DFT results

Calculations on KLiS2 [P3m1] with PBE+D3 yield a calculated band gap of 1.38 eV. Calculations on cubic ordered Sn0.5Si0.5Se2 [F-43m, No. 216] with DFT-PBEsol yield a calculated band gap of 0.00 eV. With HSEsol, we obtain for trigonal HfSSe [P-3m1, No. 164] a calculated band gap of 0.76 eV. With GW (G0W0@PBE), we obtain for Li4InVO6 [Cm] (+1% biaxial strain in the (001) plane, other dimensions held) a calculated band gap of 5.18 eV. With DFT-HSE06, we obtain for rhombohedral ScGaAl2O6 [R3, No. 146] a calculated band gap of 5.96 eV. Calculations on orthorhombic InAlPSb [Pmm2, No. 25] ((001) plane strained biaxially by +2%) with DFT-HSE06 yield a calculated band gap of 0.75 eV. With DFT-PBE, we obtain for tetragonal Ni2PCl [P-4m2, No. 115] ((110) plane strained biaxially by +1.6%) a calculated band gap of 0.00 eV. Calculations on rhombohedral ScInGa2O6 [R3, No. 146] (-1.2% [1-100] uniaxial strain) with DFT-PBEsol yield a calculated band gap of 2.82 eV. With DFT-PBE, we obtain for trigonal lithium hexafluoromanganate(IV) (Li2MnF6) [P-31c, No. 163] (spins antiparallel between neighbouring (0001) planes) a calculated band gap of 2.56 eV. With HSE06@PBE, we obtain for γ-aluminum hydride ((010) plane strained biaxially by -1.5%) a calculated band gap of 4.36 eV. As measured, unstrained AlH3 (R-3c) has an optical gap of 3.72 eV (powder, UV-vis diffuse reflectance absorption edge). Calculations on orthorhombic WRuO4 [Cmmm, No. 65] ((001) plane strained biaxially by +1.2%) with DFT-PBEsol yield a calculated band gap of 0.00 eV. With HSE06+D3(BJ), we obtain for monoclinic Y2TaPO8 [Cm, No. 8] a calculated band gap of 4.31 eV. With HSE06@PBE, we obtain for CdZn3O4 [P3m1] (+4.5% uniaxial strain along [0001], other dimensions held) a calculated band gap of 1.60 eV. In experiments on CdZn3O4 (alloy, P63mc), the band gap is 2.46 eV (film, near-band-edge luminescence). With DFT-r2SCAN, we obtain for monoclinic HfZrTi2N4 [C2/m, No. 12] a calculated band gap of 0.00 eV. Calculations on rhombohedral HfSiC2 [R3m, No. 160] with LDA (VWN) yield a calculated band gap of 1.19 eV. Calculations on MoRu [Pm-3m] with DFT-PBEsol yield a calculated band gap of 0.00 eV. Measurements on Mo0.5Ru0.5 (alloy) find a band gap of 0 eV (a metal, no gap).